Simulation summary

compound  space group  case  measured  theory  remark  result
C1 S2  No. 136  -  C1 S2 (Cmce): highest zone-centre phonon = 1530 cm⁻¹ (ATR infrared)  HSE06+D3  without LO-TO splitting  highest phonon wavenumber at q = 0 (without LO–TO splitting) 1553 cm-1
tetragonal AgGaS2  -  uniaxial strain ε = +3% along [100]  unstrained AgGaS2 (I-42d): volume = 21.30 Å³/atom (diffraction)  HSE06  -  volume per atom 22 Å³/atom
In8 O8 S1 Te3  No. 123  using the Bi8O8Te3S cell parameters  -  PBEsol  -  mean nearest-neighbour (NN) spacing 2.454 Å; avg. NN distance at the In site (4 neighbors) 2.219 Å
As4 In5 P1  No. 166  -  -  PBEsol  doubtful  electronic density of states near the Fermi level (within about 0.2 eV) 0.507 states/eV per atom
BaAl2In2O7  P63/m  at 4.5 GPa  -  PBEsol  -  volume per atom 14 Å³/atom
1T-SnSe2  -  -  formation enthalpy = -124.7 kJ/mol (298 K)  rVV10  -  enthalpy of formation -0.3 eV per atom
Ti2Co2Al  Immm  -  -  HSE06  -  electronic density of states near the Fermi level (within about 0.2 eV) 0.381 states/eV per atom; polycrystalline shear modulus in the Voigt-Reuss-Hill approximation 64.48 GPa; polycrystalline Young's modulus (Hill) 172.3 GPa; polycrystalline Poisson's ratio ν (Hill average) 0.336; longitudinal wave velocity of the polycrystalline aggregate 6.621 km/s; polycrystalline transverse sound velocity 3.290 km/s
Cs2KVBr6  Fm-3m  no spin  -  mTASK  doubtful: the average over energy may be far from the value at the Fermi level itself, and can even change the other way  electronic density of states near the Fermi level (within about 0.4 eV) 0.840 states/eV per atom
B1 Ga3 N2 P2  No. 156  -  -  HSE06  -  theoretical band gap 0.0 eV
F5 Sb1 Sn1  No. 1  -  -  rev-vdW-DF2  -  ρ 4.931 g/cm3; mean nearest-neighbour (NN) spacing 2.128 Å; lattice parameter a 6.045 Å; lattice constant b 6.320 Å; unit-cell parameter c 7.146 Å; avg. NN distance at the Sn site (3 neighbors) 2.274 Å
Ge2Sn2TeSSe2  Cm  at 1 GPa  -  r2SCAN+rVV10  -  lattice parameter a 14.21 Å; lattice constant b 4.056 Å; unit-cell parameter c 8.613 Å; ρ 5.768 g/cm3; mean nearest-neighbour (NN) spacing 2.630 Å; shortest Sn–X distance (X in the first shell) 2.632 Å
Cu6AlGe  P4/mmm  -  -  PBEsol  -  lowest optical-branch frequency at the BZ center (negative for an imaginary mode) 115.5 cm-1
Ba1 Cu2 S2  No. 139  uniaxial strain ε = -1.5% along [110]  unstrained Ba1 Cu2 S2 (Pnma): volume = 19.67 Å³/atom (diffraction)  PBEsol  -  volume per atom 18 Å³/atom
Ag3 Au1 Cu16 Hf4  No. 215  P = 1.5 GPa  -  r2SCAN  -  volume per atom 14 Å³/atom
Ba3 O9 Ti2 Zr1  No. 25  P = 3 GPa  -  r2SCAN  -  electron effective mass 0.82 m_0
In4 Nb1 Rh6 Ti1  No. 65  -  -  r2SCAN  -  lattice parameter a 6.284 Å; lattice constant b 20.17 Å; unit-cell parameter c 3.077 Å; ρ 10.37 g/cm3; mean nearest-neighbour (NN) spacing 2.713 Å
Sc5Ge3  P63/mcm  -3% biaxial strain in the (0001) plane  -  r2SCAN+SOC  doubtful: the average over energy may be far from the value at the Fermi level itself, and can even change the other way  electronic density of states near the Fermi level (within about 0.4 eV) 0.529 states/eV per atom
Sc2LiAgS4  Ima2  -  -  HSE06  -  theoretical band gap 1.8 eV
BaSrIrMg  R3m  +1.2% biaxial strain in the (0001) plane  -  MACE-MPA-0 (machine-learned potential)  -  ΔE vs. the undeformed cell 2.504 meV/atom; average in-plane stress (σxx + σyy)/2 (tensile > 0) 0.892 GPa
Bi2 Pb1 Sn2  No. 139  -  -  HSE06  -  enthalpy of formation 0.2 eV per atom
As1 F6 Na2 Rb1  No. 225  -  -  GW (G0W0@PBEsol)  -  strong-absorption onset (α = 10 μm⁻¹) 5.535 eV; 589 nm reflectivity 3.178 %; refractive index n (λ = 589 nm) 1.434; k at 589 nm 0.000; refractive index n (λ = 193 nm) 1.585; k at 193 nm 0.167
Au2 Ni1 Sn4  No. 12  -  -  MACE-MPA-0 (machine-learned potential)  -  incompressibility 68 GPa
Co1 Fe2 Mn1  No. 139  -  -  PBEsol  doubtful  longitudinal wave velocity of the polycrystalline aggregate 6.457 km/s; polycrystalline transverse sound velocity 3.943 km/s; θD^el 591.7 K
Mn2NiAu3  Cmmm  on the lattice of Mn2PdAu3  -  PBEsol  -  electronic density of states near the Fermi level (within about 0.4 eV) 0.590 states/eV per atom; maximum spin magnetic moment on a single atom 3.869 μB